First-principles data

We ran hybrid DFT (HSE06) on niobium substituting for platinum (Nb$_\text{Pt}$) in L12 VPt$_3$ (1 out of 24) (remark: doubtful: the cell isn't fully relaxed) and found that its mean density of states in a window of roughly ±0.4 eV centred on E$_F$ is 0.401 states/eV per atom, its DOS spin polarization near E$_F$ is 17.68 %, its total spin moment m$_s$ of the cell is 13.07 Bohr magnetons and its highest spin moment of any atom is 1.915 Bohr magnetons. We ran DFT (PBEsol) on a neutral bismuth antisite on the magnesium site (Bi$_\text{Mg}$) (site 5 of 5) in tetragonal Mg$_{12}$In$_3$Bi [P4/mmm] (supercell of 32 atoms) (remark: doubtful) and found that its mean density of states in a window of roughly ±0.4 eV centred on E$_F$ is 0.387 states/eV per atom. When the (0001) face of hexagonal Cu$_2$Sn$_3$ [P6$_3$/mmc] (12.6 Å thick film) is calculated with DFT (r2SCAN), the surface energy σ is 0.66 J/m2. When trigonal TiSnPtSe$_6$ [P312] is calculated with PBEsol+DMFT, the largest paramagnetic-state d-shell local moment at long times is 0.000 Bohr magnetons and the maximum short-time (τ = 0) d-shell moment is 1.420 Bohr magnetons. When lutetium substituting for yttrium (Lu$_\text{Y}$) in tetragonal Y$_4$ScSe$_4$ [I4/m] (1 out of 16) is calculated with DFT (r2SCAN), the cell length a is 8.818 Å, the c-axis lattice parameter is 5.707 Å, the average of the 5 shortest interatomic distances from the doping site is 2.803 Å and the ΔV/V (per-atom volumes) is -0.419 %. We ran HSE12 on a neutral aluminum antisite on the tantalum site (Al$_\text{Ta}$) in monoclinic Hf$_4$Ta$_2$Al$_3$C$_3$ [C2/c] (supercell of 24 atoms) and found that its mean density of states in a window of roughly ±0.4 eV centred on E$_F$ is 0.257 states/eV per atom. When a (100) slab of TaV$_5$C$_4$ (film thickness ~12 Å, plane indexed on the ordered lattice) is calculated with DFT (PBEsol), the cell length a is 2.943 Å, the unit cell dimension b is 5.888 Å, the average nearest-neighbor distance is 2.004 Å and the vertical distance between the top and bottom atoms is 10.63 Å. When rhombohedral Ti$_7$Sn$_4$ [R-3m] is calculated with DFT-LDA, the mean density of states in a window of roughly ±0.4 eV centred on E$_F$ is 1.082 states/eV per atom. When the (100) face of tetragonal Y$_4$BiTe$_3$ [I4/mmm] (12.2 Å thick film) is calculated with DFT (PBEsol), the surface energy σ is 0.42 J/m2. We ran r²SCAN+SOC on monoclinic In$_4$Al$_2$N$_5$As [Cm] and found that its mean density of states in a window of roughly ±0.4 eV centred on E$_F$ is 0.062 states/eV per atom. We ran HISS on YAlSi [P31m] and found that its mean density of states in a window of roughly ±0.4 eV centred on E$_F$ is 0.311 states/eV per atom. We ran DFT (r2SCAN) on arsenic substituting for bismuth (As$_\text{Bi}$) (site 1 of 3) in orthorhombic HfZr$_3$Bi$_4$ [Pmmn] (1 out of 16) and found that its mean density of states in a window of roughly ±0.4 eV centred on E$_F$ is 0.537 states/eV per atom. When the (100) face of tetragonal BeZn$_4$S$_5$ [I-4m2] (3.7 Å thick film) is calculated with sX-LDA, the ionization energy is 6.83 eV. We ran r²SCAN+rVV10 on the (11-20) face of rhombohedral Zr$_2$AlN [R-3m] (6.4 Å thick film) and found that its WF is 3.10 eV. We ran DFT-LDA on the (100) face of orthorhombic strontium zinc oxide (SrZnO$_2$) [Pnma] (11.6 Å thick film) (remark: doubtful: it includes the strain energy of another functional's geometry) and found that its surface energy σ is 1.47 J/m2. We ran r²SCAN+SOC on a neutral tungsten antisite on the molybdenum site (W$_\text{Mo}$) in cubic Ta$_2$WMo [Fm-3m] (pure-element reservoirs, 32-atom supercell) and found that its formation energy E$_f$ is 0.19 eV. When a neutral vacant lanthanum site (Va$_\text{La}$) in hexagonal La$_3$ZrSb$_5$ [P6$_3$/mcm] (pure-element reservoirs, 36-atom supercell) is calculated with r²SCAN+rVV10, the formation energy E$_f$ is 4.72 eV. When the (110) face of tetragonal Cu$_8$Sn [I4/mmm] (11.0 Å thick film) is calculated with r²SCAN+D3(BJ), the surface energy σ is 2.34 J/m2. We ran SOGGA11 on monoclinic Cu$_3$Zn [C2/m] and found that its mean density of states in a window of roughly ±0.4 eV centred on E$_F$ is 0.276 states/eV per atom. When rhombohedral AuCoS$_2$ [R-3m] is calculated with hybrid DFT (HSE06), the theoretical minimum direct band gap is 2.644 eV. We ran hybrid DFT (HSE06) on monoclinic barium iridate [C2/m] and found that its highest spin moment of any atom is 0.661 Bohr magnetons. We ran DFT (PBEsol) on the (110) face of monoclinic Rb$_2$Te$_5$ [C2/m] (6.7 Å thick film) and found that its surface energy σ is 0.15 J/m2. We ran r²SCAN+D3(BJ)-ATM on tetragonal Rb$_3$IrO$_4$ [I4/mmm] and found that its highest spin moment of any atom is 0.783 Bohr magnetons. We ran optPBE-vdW on the (100) face of tetragonal LaNi$_9$In$_2$ [P4/mbm] (8.2 Å thick film) and found that its WF is 4.71 eV. Experiment gives HgS (F-43m) an optical gap of 0.54 eV (film, absorption edge from transmission and reflection). When zirconium substituting for mercury (Zr$_\text{Hg}$) in zinc blende mercury sulfide (x_Zr = 6.25%) is calculated with hybrid DFT (HSE06), the theoretical widest band gap in the vicinity of the Fermi level is 0.532 eV and the theoretical energy separation between the highest filled and lowest empty states is 0.000 eV. When the (001) face of orthorhombic ScCu$_2$Si [Cmcm] (12.6 Å thick film) is calculated with WC, the WF is 3.70 eV. We ran r²SCAN+SOC on the (110) face of tetragonal RhBi$_4$ [P4/nbm] (6.6 Å thick film) and found that its WF is 3.93 eV. We ran DFT (PBEsol) on Cu5AgZnO8 [Immm] (remark: doubtful: the cell and its end members may not have kept one structure) and found that its mixing energy relative to Cu$_6$ZnO$_8$ and Ag$_6$ZnO$_8$ in the Fm-3m structure is 3.004 meV atom⁻¹. When Hf2VC3 [I4/mmm] is calculated with DFT (PBEsol), the incompressibility is 259 GPa. We ran DFT (r2SCAN) on monoclinic LaAlSiO$_5$ [C2/c] and found that its atomic volume is 11.4 A^3/atom. We ran WC on the (010) face of monoclinic Ga$_2$PAs [P2$_1$/m] (17.6 Å thick film) and found that its ionization energy is 4.83 eV. When monoclinic Zr$_2$Ti$_3$Ni$_2$ [C2/m] is calculated with DFT (PBEsol), the formation energy is -0.23 eV per atom.